Calculated properties

r²SCAN run on half-Heusler MgNiBi (F-43m) finished: atomic volume = 19.9 Å^3/atom
PBEsol run on Mg3Zn2CdO6 (Pm), -0.8% uniaxial strain along [010] finished: atomic volume = 12.5 Å^3/atom
PBEsol run on trigonal MgCdHgSe₃ (P3m1, no. 156), +1.6% biaxial strain in the (11-20) plane finished: atomic volume = 28.2 Å^3/atom
PBE run on hexagonal LaGa₂ (P6/mmm, no. 191) finished: atomic volume = 24.1 Å^3/atom; vs experiment: volume = 23.72 Å³/atom (293 K, diffraction)
PBEsol run on orthorhombic MoZr₄N₅ (Immm, no. 71) finished: atomic volume = 11.4 Å^3/atom
PBEsol run on cubic ThB₁₂ (Fm-3m, no. 225) finished: atomic volume = 8.3 Å^3/atom
SevenNet-0 (machine-learned potential) run on SrSnO2S (P4/mmm) finished: atomic volume = 17.4 Å^3/atom
PBE run on trigonal Ti₃V₃Al₂C₄ (P3m1, no. 156) finished: atomic volume = 11.8 Å^3/atom